First-principles data

GaBi (space group P4/nmm) by PBEsol (remark: doubtful: it includes the strain energy of another functional's geometry) => formation enthalpy 0.0 eV atom⁻¹
monoclinic ordered Zr<sub>0.5</sub>Ti<sub>0.5</sub>Se<sub>2</sub> (space group P2/m, #10), ultrathin sheet, 2-layer stack by PBE+D3(BJ) => E<sub>vac</sub> − E<sub>F</sub> 5.3 eV
trigonal GaIn<sub>3</sub>SSe<sub>3</sub> (space group P3m1, #156), P incorporated on the S sublattice, 1 in every 4 substituted by PBE+D3(BJ) (remark: doubtful: the moment doesn't fit the electron count, so bands are partly filled on this k-mesh) => total spin moment m<sub>s</sub> of the cell 0.556 μ_B, highest spin magnetic moment among all atomic sites 0.061 μ_B
monoclinic ordered Ga<sub>0.5</sub>Al<sub>0.5</sub> (space group Pm, #6), neutral Ga vacancy (next to 9 Al and 3 Ga), 32-atom simulation cell by PBEsol => mean outward relaxation of the nearest neighbours around the defect -0.068 Å, maximum host-atom displacement 0.163 Å
hexagonal CSTl<sub>2</sub>V (space group P-6m2, #187) by PBEsol => density of electronic states g(E) within roughly 0.4 eV on either side of the Fermi level 0.501 states/eV per atom, near-E<sub>F</sub> spin polarization 47.30 %, highest spin magnetic moment among all atomic sites 0.709 μ_B
tin diselenide (SnSe<sub>2</sub>), ultrathin sheet by PBE => conduction band minimum below the vacuum level 5.1 eV
WMo (space group C2/m), (100) surface, 4.4 Å film by PBEsol => surface energy γ 3.2 J m-2
cubic BaO<sub>6</sub>SrTiZr (space group F-43m, #216) by r²SCAN => conduction-band effective mass 0.65 m_0
rock-salt HfN (space group Fm-3m), O substituting for N, 1 in 27 by r²SCAN (remark: doubtful) => ΔE<sub>sub</sub> -0.8 eV
orthorhombic lead(II) oxide (PbO) (space group Pmn2<sub>1</sub>, #31), ultrathin sheet, 3-layer stack by PBE+D3(BJ) (remark: doubtful: the k-points may have missed a band edge, or a crossing of bands) => conduction-band effective mass 0.26 m_0
rhombohedral bismuth telluride (Bi<sub>2</sub>Te<sub>3</sub>) (space group R-3m, #166) by PBE+D3(BJ) => mean atomic volume 33 Å^3/atom; vs measured: volume 33.87 Å³/atom (diffraction)
PbCdSeTe (space group R3m), P substituting for Se, 1 in 7 by PBEsol => a 4.254 Å, cell length c 20.68 Å, ⟨d<sub>NN</sub>⟩ (dopant site, 6-fold coordination) 2.808 Å, ΔV/V (per-atom volumes) -1.440 %
θ-Al2O3 (space group C2/m), (100) surface, 22.9 Å film by AM05 => ionization potential (IP) 6.7 eV
monoclinic BiGe<sub>2</sub>SbTe<sub>5</sub> (space group Cm, #8), (010) facet, thickness t = 6.2 Å by PBEsol => ionization potential (IP) 4.7 eV
monoclinic ordered Si<sub>0.5</sub>Ge<sub>2.5</sub>N<sub>4</sub> (space group Pm, #6), neutral Si-on-Ge antisite (site 1 of 5), 28-atom simulation cell, with respect to the elemental phases by PBEsol => ΔE<sub>f</sub> -2.5 eV
1T-SSeSn, ultrathin sheet, 1-layer-thick film by PBE0@PBE => theoretical band gap E<sub>g</sub> 2.4 eV; vs measured: SSeSn (alloy, P-3m1): band gap 1.59 eV (nanostructure, diffuse reflectance)
rhombohedral C<sub>2</sub>SiW (space group R3m, #160), Ga incorporated on the Si sublattice, 1 in every 7 substituted by PBEsol => ΔE<sub>sub</sub> 1.1 eV
zinc-blende Sn<sub>0.5</sub>Ge<sub>0.5</sub> by PBEsol => density of electronic states g(E) within roughly 0.4 eV on either side of the Fermi level 0.068 states/eV per atom, ΔE<sub>mix</sub> vs. Fd-3m Ge and Fd-3m Sn 25.41 meV per atom
trigonal AlGa<sub>2</sub>In<sub>3</sub>N<sub>6</sub> (space group P31m, #157) by GFN1-xTB (tight binding) => mean atomic volume 15 Å^3/atom
wurtzite AlP (space group P63mc), (10-10) surface, 6.6 Å film by PBE+D3 => surface energy γ 0.9 J m-2
tetragonal CoHfNiSi<sub>2</sub> (space group I-4m2, #119), (100) facet, thickness t = 5.6 Å by PBE => E<sub>vac</sub> − E<sub>F</sub> 4.6 eV
cubic Ba<sub>2</sub>O<sub>6</sub>TiZr (space group Fm-3m, #225), neutral interstitial Ba, 30-atom simulation cell by PBEsol => maximum host-atom displacement 0.614 Å
RuIr (space group P-3m1), (10-10) surface, 9.4 Å film by r²SCAN => E<sub>vac</sub> − E<sub>F</sub> 5.2 eV
monoclinic CoFe<sub>2</sub>Ni<sub>3</sub>Pt<sub>2</sub> (space group C2/m, #12) by r²SCAN => density of electronic states g(E) within roughly 0.4 eV on either side of the Fermi level 0.544 states/eV per atom, near-E<sub>F</sub> spin polarization -49.94 %, highest spin magnetic moment among all atomic sites 3.302 μ_B